Computed values

Task: estimate the DFT (PBEsol) result for orthorhombic Au$_{2}$Pd (Cmmm).
Answer: formation enthalpy -0.09 eV atom⁻¹

Q: What does r2SCAN meta-GGA give for orthorhombic AlAgMg$_{2}$S$_{4}$ (Ama2)?
A: The cell volume per atom is 21.9 A^3/atom.

Q: What does r2SCANh give for monoclinic MgCd$_{5}$Te$_{5}$S (Cm) (at the lattice parameters of Ca$_{5}$MgTe$_{5}$S)?
A: The calculated min. direct gap is 1.201 eV.

Q: What does r2SCAN+SOC give for tetragonal AgCo$_{2}$ (I4/mmm)?
A: The density of states N(E) averaged over approximately E$_{F}$ ± 0.2 eV is 0.669 states/eV per atom, the largest single-site spin moment (m$_{max}$) is 1.851 Bohr magnetons and the maximum absolute local orbital moment is 0.082 Bohr magnetons.

Task: estimate the optPBE-vdW result for monoclinic PdV$_{5}$ (C2/m) (remark: doubtful: it includes the strain energy of another functional's geometry).
Answer: formation enthalpy -0.11 eV atom⁻¹

Q: What does DFT-LDA give for monoclinic NaSbS$_{2}$ (C2/m) (-1.5% (001) biaxial strain)?
A: The calculated min. direct gap is 0.316 eV.
In experiments on NaSbS2 (alloy, Fm-3m), the smallest direct gap is 2.0 eV (film, optical absorption).

Q: What does BEEF-vdW give for tetragonal Ni$_{2}$CuTi$_{5}$ (P4/mmm) (remark: doubtful: it includes the strain energy of another functional's geometry)?
A: The total energy with respect to the I4/mmm-ordered phase is -1.205 meV per atom.

Q: What does DFT (PBEsol) give for trigonal Mg$_{2}$SiO$_{4}$ (P-3m1) (-0.75% uniaxial deformation along [1-100])?
A: The cell volume per atom is 10.4 A^3/atom.
In experiments on unstrained Mg2SiO4 (Pnma), the volume is 10.37 Å³/atom (diffraction).

Task: estimate the DFT (PBEsol) result for triclinic AlGaHgSe$_{3}$Te (P1).
Answer: calculated min. direct gap 1.136 eV

Task: estimate the PBEsol+DMFT result for trigonal PtRuBaO$_{6}$ (P-31m).
Answer: max. long-lived d moment (PM state) 0.568 Bohr magnetons, largest equal-time local magnetic moment of any d shell 1.753 Bohr magnetons and mass enhancement m*/m 1.142

Task: estimate the DFT (PBEsol) result for tetragonal AuCoLa$_{2}$C (P4/mmm).
Answer: C$_{44}$ 23.74 GPa, isotropic Poisson ratio (VRH) 0.326, longitudinal sound velocity v$_{l}$ (polycrystalline) 4.219 km s⁻¹, v$_{t}$ (polycrystal) 2.146 km s⁻¹ and θ$_{D}$ from the mean sound velocity 262.7 K

Q: What does r2SCAN meta-GGA give for Ga6As5Sb (Pm)?
A: The formation enthalpy is -0.40 eV atom⁻¹.

Task: estimate the HSE12s result for tetragonal FeSc$_{2}$Mg (P4/mmm) (remark: doubtful: differences from other cells or methods may come from unequal k-meshes, smearings or other settings).
Answer: C$_{44}$ 83.36 GPa

Task: estimate the r2SCAN meta-GGA result for orthorhombic Co$_{5}$MoHf$_{6}$ (Immm).
Answer: formation enthalpy -0.37 eV atom⁻¹

Task: estimate the r2SCAN meta-GGA result for orthorhombic NiTa$_{2}$Si$_{3}$ (Fmmm).
Answer: crystallographic density D$_{x}$ 9.870 g cm⁻³, mean nearest-neighbour distance 2.329 Å, cell length a 6.682 Å, b-axis length 7.777 Å, lattice parameter c 13.08 Å and average distance from the Ta site to its 12 nearest neighbors 2.775 Å

Q: What does RPA@r2SCAN give for orthorhombic NiMn$_{2}$Ta$_{3}$ (Cmmm)?
A: The formation enthalpy is -0.16 eV atom⁻¹.

Task: estimate the HSE06 hybrid DFT result for Ga5AsSb4 (I-4) (+1.5% biaxial strain in the (110) plane).
Answer: cell volume per atom 28.1 A^3/atom

Q: What does OFR2 give for Nb3Mn5Co3Zn (P3m1) (+0.75% uniaxial strain along [0001])?
A: The net magnetization is 0.16 Bohr magnetons per atom.

Q: What does r2SCAN meta-GGA give for Sc4RhAu2Ga (R-3m) (at 1.5 GPa)?
A: The cell volume per atom is 18.4 A^3/atom.

Q: What does PET-OMAD-S (machine-learned potential) give for hexagonal Au$_{5}$W (P-62m) (+1.2% (0001) biaxial strain)?
A: The strain-induced change in total energy is 4.281 meV per atom and the ⟨σ$_{∥}$⟩ (tension positive) is 3.603 GPa.

Task: estimate the MACE-MPA-0 (machine-learned potential) result for orthorhombic In$_{3}$Ni$_{3}$RuTi (Amm2).
Answer: cell volume per atom 15.5 A^3/atom

Q: What does r2SCAN meta-GGA give for monoclinic VMo$_{2}$WO$_{8}$ (P2/m)?
A: The density of states N(E) averaged over approximately E$_{F}$ ± 0.4 eV is 0.457 states/eV per atom.

Q: What does r2SCAN+rVV10 give for tetragonal Pd$_{2}$PtFeMn$_{2}$ (P4mm) (remark: not the ground state)?
A: The net magnetization is 2.11 Bohr magnetons per atom.

Q: What does HISS give for Fe10MnCo (P-1) (remark: doubtful: the result may owe much to the strain of another method's geometry)?
A: The density of states N(E) averaged over approximately E$_{F}$ ± 0.4 eV is 0.287 states/eV per atom and the DOS spin polarization near E$_{F}$ is -31.64 %.

Task: estimate the r2SCAN meta-GGA result for orthorhombic CrV$_{2}$WN$_{4}$ (Cmmm).
Answer: density of states N(E) averaged over approximately E$_{F}$ ± 0.2 eV 0.451 states/eV per atom, DOS spin polarization near E$_{F}$ 29.13 % and largest single-site spin moment (m$_{max}$) 2.858 Bohr magnetons

Task: estimate the r2SCAN+rVV10 result for triclinic C$_{20}$H$_{16}$Br$_{2}$ (P-1) (remark: doubtful: the cell isn't fully relaxed).
Answer: calculated bandgap 3.24 eV

Task: estimate the PET-MAD-S 1.6 (machine-learned potential) result for rhombohedral B$_{7}$Bi$_{3}$As$_{2}$Sb$_{2}$ (R3m).
Answer: cell volume per atom 17.8 A^3/atom

Task: estimate the rMS-RPBEl result for monoclinic BaP$_{3}$ (P2$_{1}$/c) (remark: doubtful).
Answer: reciprocal of the direction-averaged inverse hole effective mass 0.878 mₑ

Task: estimate the r2SCAN meta-GGA result for antiperovskite Ba3SnO (Pm-3m) (-3% uniaxial strain along [001]).
Answer: frequency of the lowest Γ-point optical mode (negative values denote imaginary frequencies) 37.84 cm⁻¹

Task: estimate the PET-OMat-S (machine-learned potential) result for tetragonal Co$_{4}$CaSrAs$_{4}$ (I422) (remark: doubtful: it relaxed to a cell whose proportions differ from the given one's by over 8%; without LO-TO splitting).
Answer: highest-frequency Γ mode without LO–TO splitting 395 cm⁻¹

Q: What does DFT (PBEsol) give for orthorhombic GaIn$_{3}$As$_{4}$ (Amm2) (+3% (001) biaxial strain)?
A: The strain-induced change in total energy is 14.13 meV per atom and the ⟨σ$_{∥}$⟩ (tension positive) is 2.628 GPa.

Task: estimate the HSEsol result for Sc4RuCu2Zn (R-3m) (on the lattice of Sc4RuPd2Zn).
Answer: calculated bandgap 0.00 eV